Calculated properties

## ordered PbSe0.5Te0.5 in No. 166
PBE results
calculated widest gap near the Fermi level: 0.481 eV
calculated gap between filled and empty levels: 0.481 eV
measured: PbSe0.5Te0.5 (alloy, Fm-3m): band gap = 0.3 eV (300 K, optical gap)

## Al6As2PSb3 in P31m
rSCAN results
calculated widest gap near the Fermi level: 0.731 eV
calculated gap between filled and empty levels: 0.731 eV

## HfTi2VO8 in Pm
HSE06 results
remark: doubtful
calculated widest gap near the Fermi level: 2.894 eV

## ordered Ga0.75Al0.25P0.5As0.5 in No. 1
LDA results
calculated widest gap near the Fermi level: 1.019 eV
calculated gap between filled and empty levels: 1.019 eV

## orthorhombic InS
HSE06@PBE results
remark: doubtful: the k-points may have missed a band edge, or a crossing of bands
calculated widest gap near the Fermi level: 1.783 eV
calculated gap between filled and empty levels: 1.783 eV
measured: band gap = 1.9 eV (orthorhombic)

## BaTiO3 in Amm2, Zr substituting for Ti, under +0.5% of biaxial strain in the (001) plane, 1 in 6
HSEsol results
calculated widest gap near the Fermi level: 3.833 eV
calculated gap between filled and empty levels: 3.833 eV
measured: undoped BaTiO3 (P4mm): band gap = 3.3 eV

## Rb5CuSe3 in No. 157
PBE results
calculated widest gap near the Fermi level: 0.371 eV
calculated gap between filled and empty levels: 0.371 eV

## T2-MgAl2C2 in P-3m1
PBEsol results
calculated widest gap near the Fermi level: 1.654 eV
calculated gap between filled and empty levels: 1.654 eV

## ordered Ge0.375Si0.625 in No. 156
HSE06 results
calculated widest gap near the Fermi level: 0.907 eV
calculated gap between filled and empty levels: 0.907 eV

## B2NP in No. 160, neutral P_B (next to 3 N and 1 P), 28-atom cell
PBE results
calculated widest gap near the Fermi level: 0.336 eV
calculated gap between filled and empty levels: 0.336 eV

## MgCdIn4O8 in F-43m, neutral O vacancy (next to 3 In and 1 Mg), 28-atom cell
HSE03 results
calculated widest gap near the Fermi level: 1.125 eV
calculated gap between filled and empty levels: 1.125 eV

## HfCl4 in P-1, neutral Cl vacancy (2-fold site), 30-atom cell
PBE+D3(BJ) results
calculated widest gap near the Fermi level: 2.545 eV
calculated gap between filled and empty levels: 0.992 eV